Calculated properties

* chalcopyrite magnesium silicon diphosphide: r2SCAN+rVV10 with independent particles and HSE06's gap difference in optical absorption threshold between polarizations 0.31 eV, independent-particle electronic dielectric constant 7.69, theoretical maximum solar cell efficiency for a film 500 nm thick 4.5 %, α(589 nm) 0.00 per μm [measured: electronic permittivity = 7.423 (single crystal, in the basal plane, ellipsometry)]